[PET-MAD-S 1.6 (machine-learned potential)] galena (PbS) (Fm-3m), +1% biaxial strain in the (110) plane: V/N = 27.1 Å^3/atom; vs experiment: unstrained PbS (Fm-3m): volume = 25.86 Å³/atom (120 K, diffraction)
[DFT (PBEsol)] Mg2C3 (Pnnm), at 3 GPa: V/N = 12.1 Å^3/atom
[PET-OMAD-S (machine-learned potential)] InGaP2 (P3m1): V/N = 22.8 Å^3/atom
[vdW-DF-cx] orthorhombic Ta2Zn (Fmmm): V/N = 16.5 Å^3/atom